formula  symmetry  case  theory  remark  result  experimental value
ordered TlGaS₁.₅Te₀.₅  No. 156  at 2 GPa  rVV10  -  volume 26.5 Å³ per atom  -
LiBrF₄  No. 82  -  DFT-LDA  -  calculated smallest direct gap 3.369 eV  -
ordered Sn₀.₅Ge₀.₅S₀.₅Se₀.₅  No. 160  -  hybrid DFT (HSE06)  -  calculated band gap 0.55 eV  -
PbSn5Te6  C2/m  -  SG4  -  formation energy -0.31 eV per atom  -
HfNi  No. 129  -  HISS  -  calculated band gap 0.00 eV  -
Ni₂CuIn  No. 119  -  DFT (PBEsol)  -  volume 12.8 Å³ per atom  -
Nb₄Co₄Ga₂BiSb  No. 82  -  DFT (PBEsol)  -  lowest optical phonon at the zone centre (negative if imaginary) 95.55 cm⁻¹  -
SrAlO₃  No. 221  +3% shear strain between [110] and [001]  WC  -  density of states within about 0.2 eV of the Fermi level 0.740 states/eV per atom; energy relative to the unstrained cell 2.286 meV/atom; shear stress 2.300 GPa  -
Ti₃B₂  No. 127  -  DFT (PBEsol)  -  resistivity from phonons at 300 K (in the basal plane) 41.40 μΩ cm; resistivity from phonons at 300 K (along c) 47.08 μΩ cm; electron-phonon coupling constant λ 0.696; electrons' mean free path at 300 K 2.168 nm  -
CaBiAsO₆  No. 149  -  DFT-LDA  -  static dielectric constant 11.7  -
ordered Mg₀.₇₅Hg₀.₂₅Se  No. 215  +1.6% biaxial strain in the (111) plane  PET-MAD-S 1.6 (machine-learned potential)  -  energy relative to the unstrained cell 3.755 meV/atom; mean in-plane stress, positive in tension 1.361 GPa  -
CdZn4S5  R3m  -  DFT (r2SCAN)  -  formation energy -0.94 eV per atom  -
Rb2Li3I5  C2/m  -  DFT (PBEsol)  -  bulk modulus 13 GPa  -
Sr₂ScAuO₆  No. 225  -  MACE-MPA-0 (machine-learned potential)  without LO-TO splitting  highest zone-center phonon frequency 700 cm⁻¹  -
HgZnCdSe₃  No. 9  +1% uniaxial strain along [010]  hybrid DFT (HSE06)  -  lattice constant a 7.307 Å; lattice constant b 12.89 Å; lattice constant c 7.298 Å; density 6.282 g/cm³; mean distance to the nearest neighbour 2.539 Å; shortest distance from Zn to its first shell of neighbours 2.475 Å  -
B5N3Sb2  Imm2  -  DFT-LDA  -  calculated band gap 0.00 eV  -
Ru₃TiAl₂  No. 164  -  BEEF-vdW  -  density of states within about 0.4 eV of the Fermi level 0.666 states/eV per atom; shear modulus (Hill average) 104.5 GPa; Young's modulus (Hill average) 267.9 GPa; highest zone-centre vibration of the computed cell 337.4 cm⁻¹; energy of mixing from RuAl and RuTi in the Pm-3m structure -47.34 meV/atom; Poisson's ratio (Hill average) 0.281  -
YScAg₂  No. 123  -  r²SCAN+D3(BJ)  -  density of states within about 0.2 eV of the Fermi level 0.665 states/eV per atom; mean Fermi velocity 4.661 10⁵ m/s; Drude plasma energy (mean over directions) 4.717 eV; Drude plasma energy (in the basal plane) 5.005 eV; Drude plasma energy (along c) 4.081 eV; resistivity times mean free path, ρλ (mean over directions) 12.12 10⁻¹⁶ Ω m²  -
RuIrGa₂  No. 225  -  r²SCAN+rVV10  doubtful: it includes the strain energy of another functional's geometry  formation energy -0.49 eV per atom  -
Li3VS2Se2  Cmm2  -  r²SCAN+D3(BJ)-ATM  doubtful  hole mass (harmonic mean over directions) 1.568 m_e  -
Y₃SnSb₄  No. 221  -  vdW-DF2  -  volume 33.0 Å³ per atom  -
IrCu  No. 129  -  hybrid DFT (HSE06)  -  calculated band gap 0.00 eV  -
Na₃La₃S₃Te₂Se  No. 8  -  HISS  -  calculated smallest direct gap 3.208 eV; hole mass (harmonic mean over directions) 0.745 m_e; shear modulus (Hill average) 19.65 GPa; Young's modulus (Hill average) 49.75 GPa; Poisson's ratio (Hill average) 0.266; longitudinal speed of sound in a polycrystal 3.755 km/s  -
Nb5Ga  P2/m  -  hybrid DFT (HSE06)  without LO-TO splitting  highest zone-center phonon frequency 243 cm⁻¹  -
ZnTe  No. 194  -  HSE12  -  volume 23.8 Å³ per atom  ZnTe (F-43m): volume 28.22 Å³/atom (diffraction)
YPd₂Ge₂  No. 139  -  DFT (PBEsol)  -  lowest optical phonon at the zone centre (negative if imaginary) 80.14 cm⁻¹  -
NaAgAl₂S₄  No. 82  -  DFT-LDA  -  formation energy -1.06 eV per atom  -
YIn₂GaN₄  No. 111  -  DFT (PBEsol)  doubtful  mean electronic relative permittivity 7.625; long-wavelength refractive index (mean over directions) 2.761  -
SrZnS2O8  P-3m1  -  MACE-MPA-0 (machine-learned potential)  -  lowest optical phonon at the zone centre (negative if imaginary) -86.00 cm⁻¹  -
Rb₂HfCl₂I₄  No. 12  -1% uniaxial strain along [100]  DFT (r2SCAN)  -  volume 38.4 Å³ per atom  -
SrLa₂Zn₃  No. 123  -  DFT (PBEsol)  -  lowest optical phonon at the zone centre (negative if imaginary) 62.03 cm⁻¹  -
Au₃In  No. 221  -  HISS  without LO-TO splitting  highest zone-center phonon frequency 135 cm⁻¹  -